Calculated properties

DFT-HSE06 run on orthorhombic LaGaO3 [Pnma], +1.5% biaxial strain in the (001) plane, other dimensions held finished: calculated smallest valence-to-conduction band gap at the same k-point = 5.265 eV; vs measured: unstrained LaGaO3 (Pnma): band gap 4.4 eV
PET-OMAD-S (machine-learned potential) run on AgCuSb [F4̄3m, No. 216], biaxial ε_∥ = -4.5%, (001) plane finished: lowest q = 0 optical phonon frequency ν_opt (minus sign if imaginary) = 87.30 cm⁻¹
r2SCAN+D3(BJ) run on Rb2SrOsO6 [Fm-3m] finished: enthalpy of formation = -1.89 eV/atom
DFT-r2SCAN run on BeCd₃S₂Te₂ [P3m1, No. 156], under 6 GPa (remark: without LO-TO splitting) finished: highest-frequency Γ mode without LO–TO splitting = 609 cm⁻¹
SevenNet-0 (machine-learned potential) run on AlAs₂B₄Sb₃ [Imm2, No. 44] finished: G_VRH = 37.10 GPa, Young's modulus (Voigt–Reuss–Hill average) = 98.57 GPa, VRH Poisson's ratio = 0.329, Vickers hardness predicted by an empirical model = 5.602 GPa, polycrystalline longitudinal sound velocity = 5.219 km s⁻¹, transverse sound velocity v_t of the polycrystalline aggregate = 2.637 km s⁻¹
DFT-r2SCAN run on ScRhNiCd [F-43m] finished: DOS near E_F (about ±0.2 eV) = 0.573 states/eV per atom, average electron speed at the Fermi level = 3.576 10⁵ m/s
DFT-r2SCAN run on AlB₄N₃P₂ [Cm, No. 8] finished: volume = 9.0 A^3/atom
DFT-PBEsol run on antiperovskite AlCCo₃ finished: volume = 10.0 A^3/atom
PET-MAD-S 1.6 (machine-learned potential) run on InGaAl3As5 [Imm2] finished: volume = 23.9 A^3/atom
MS0 run on C₃MoN₃Nb₅ [P3m1, No. 156] finished: volume = 10.7 A^3/atom
DFT-HSE06 run on NbRhIr2 [P4/mmm], on the lattice of NbRhCo2 finished: calculated band gap E_g = 0.00 eV
evGW0@r2SCAN run on HfO₆ScTa [P4₂nm, No. 102], +1.5% [100] uniaxial strain finished: calculated band gap E_g = 5.44 eV